r²SCAN+rVV10 gives HfMo2Se4Te2 [P3m1] a volume of 24 Å^3/atom.
PET-OMat-S (machine-learned potential) predicts that MgPbSSe [R3m] (uniaxial [0001] strain of -1.2%) has a volume of 24 Å^3/atom.
SevenNet-l3i5 (machine-learned potential) gives Ba2AgAl2O6 [C2/m] a volume of 18 Å^3/atom.
LDA gives Zn2SeS [P-4m2] a volume of 20 Å^3/atom.
r2SCAN gives La4SnSbTe2 [P2/m] a volume of 35 Å^3/atom.
HSE06 predicts that InGaAl3Sb5 [R3m] (ε_biax = -1.5% in the (0001) plane) has a volume of 30 Å^3/atom.
HSE06 predicts that Ta3Pd [Pm-3n] has a volume of 17 Å^3/atom.
MACE-MPA-0 (machine-learned potential) gives RbKH2I4 [I422] (I422 order with 33% unlike pairs) a volume of 38 Å^3/atom.
PBEsol predicts that Co3Zn4 [R-3m] (remark: doubtful: the cells may differ in a second way, such as a distortion that only some of them made, so their differences needn't come from the stated change) has a volume of 12 Å^3/atom.
r²SCAN+D3(BJ) gives W2Mo2S5Te3 [P3m1] (-0.8% uniaxial strain along [11-20]) a volume of 20 Å^3/atom.
LDA predicts that ZnCs2CdF6 [P4/mmm] (pressure: 3 GPa) has a volume of 15 Å^3/atom.
MACE-MPA-0 (machine-learned potential) gives CaTiGeO5 [C2/c] a volume of 13 Å^3/atom.
PET-MAD-S 1.6 (machine-learned potential) predicts that ZrPtGe [Pnma] has a volume of 17 Å^3/atom. Experimentally, it has a volume of 16.91 Å³/atom (295 K, diffraction).
PET-MAD-S 1.6+D3(BJ) (machine-learned potential) gives TiSn3SSe7 [P3m1] (pressure: 2 GPa) a volume of 23 Å^3/atom.
SevenNet-0+D3(BJ) (machine-learned potential) gives Cd4HgS4Te [Cm] (ε_biax = -1.6% in the (001) plane) a volume of 27 Å^3/atom.
rev-vdW-DF2 predicts that PtZrSe3Te [Pm] (uniaxial [001] strain of -1.5%) has a volume of 24 Å^3/atom.